Calculated properties

Within PBEsol, MoAl2 (I41/amd) (-1% biaxial strain in the (001) plane) is found to have a theoretical electronic band gap of 0.00 eV. Measurements on unstrained MoAl2 (phase not stated) find a band gap of 0 eV (metallic, no gap). Within SevenNet-l3i5 (machine-learned potential), Fe6CoPt (P4/mmm) (-3.6% strain applied along the [110] axis) is found to have an average volume per atom of 12.1 Å^3/atom. 9R Cu was studied in PET-OMAD-S (machine-learned potential), where its average volume per atom equals 11.3 Å^3/atom. Measurements on Cu (Fm-3m) find a volume of 11.81 Å³/atom (diffraction). AuAgSn8 (C222) was studied in PET-OMat-S (machine-learned potential), where its lowest zone-centre optic mode frequency (negative when imaginary) equals 21.44 1/cm.